Computed values

r2SCAN meta-GGA run on Sr2NiTeO6 (P-1, triclinic) finished: theoretical least direct gap = 2.27 eV [measured: Sr2NiTeO6 (C2/m): band gap = 3.71 eV (powder, 298 K, diffuse reflectance)]